Calculated properties

SiN<sub>2</sub>H<sub>6</sub>F<sub>4</sub> (P2<sub>1</sub>/c, #14) by r2SCAN+rVV10 -> K/G 2.34, longitudinal acoustic velocity 3.72 km/s, shear sound velocity 1.94 km/s, average speed of sound 2.17 km/s, θ<sub>D</sub> 316 K, minimum lattice contribution to the thermal conductivity 1.0 W/m·K
YRhPd4 (Cmmm) by DFT-r2SCAN (remark: metallic, and in good metals electrons carry most of the heat) -> K/G 2.55, longitudinal acoustic velocity 4.98 km/s, shear sound velocity 2.53 km/s, average speed of sound 2.84 km/s, θ<sub>D</sub> 326 K, minimum lattice contribution to the thermal conductivity 0.83 W/m·K
FeSb<sub>2</sub> (I4/mcm, #140) by DFT-r2SCAN (remark: metallic, and in good metals electrons carry most of the heat) -> K/G 2.72, longitudinal acoustic velocity 3.82 km/s, shear sound velocity 1.90 km/s, average speed of sound 2.13 km/s, θ<sub>D</sub> 231 K, minimum lattice contribution to the thermal conductivity 0.56 W/m·K [expt.: FeSb2 (Pnnm): mean speed of sound 3.05 km/s (powder, 50 K); FeSb2 (marcasite, Pnnm): Debye temperature 372 K (polycrystal, from Mössbauer centre shift, Fe site, 57Fe Mössbauer centre shift)]
Nb3VSn2C2 (P3m1) by DFT-r2SCAN (remark: metallic, and in good metals electrons carry most of the heat) -> K/G 1.98, longitudinal acoustic velocity 5.65 km/s, shear sound velocity 3.11 km/s, average speed of sound 3.46 km/s, θ<sub>D</sub> 415 K, minimum lattice contribution to the thermal conductivity 1.1 W/m·K
NiMo<sub>4</sub>V<sub>5</sub> (P4/mmm, #123) by DFT-r2SCAN (remark: metallic, and in good metals electrons carry most of the heat) -> K/G 3.34, longitudinal acoustic velocity 6.15 km/s, shear sound velocity 2.84 km/s, average speed of sound 3.20 km/s, θ<sub>D</sub> 396 K, minimum lattice contribution to the thermal conductivity 1.1 W/m·K
Cu<sub>2</sub>Te<sub>3</sub> (R-3m, #166) by r2SCAN+rVV10 (remark: metallic, and in good metals electrons carry most of the heat) -> K/G 4.14, longitudinal acoustic velocity 3.37 km/s, shear sound velocity 1.44 km/s, average speed of sound 1.63 km/s, θ<sub>D</sub> 173 K, minimum lattice contribution to the thermal conductivity 0.44 W/m·K
BaMgBiF (P4/nmm) by r2SCAN+rVV10 -> K/G 1.64, longitudinal acoustic velocity 3.51 km/s, shear sound velocity 2.04 km/s, average speed of sound 2.26 km/s, θ<sub>D</sub> 226 K, minimum lattice contribution to the thermal conductivity 0.48 W/m·K
Mn2(PO4)(P2O7) (P-1) by r2SCAN+U -> K/G 1.71, longitudinal acoustic velocity 6.68 km/s, shear sound velocity 3.83 km/s, average speed of sound 4.26 km/s, θ<sub>D</sub> 554 K, minimum lattice contribution to the thermal conductivity 1.5 W/m·K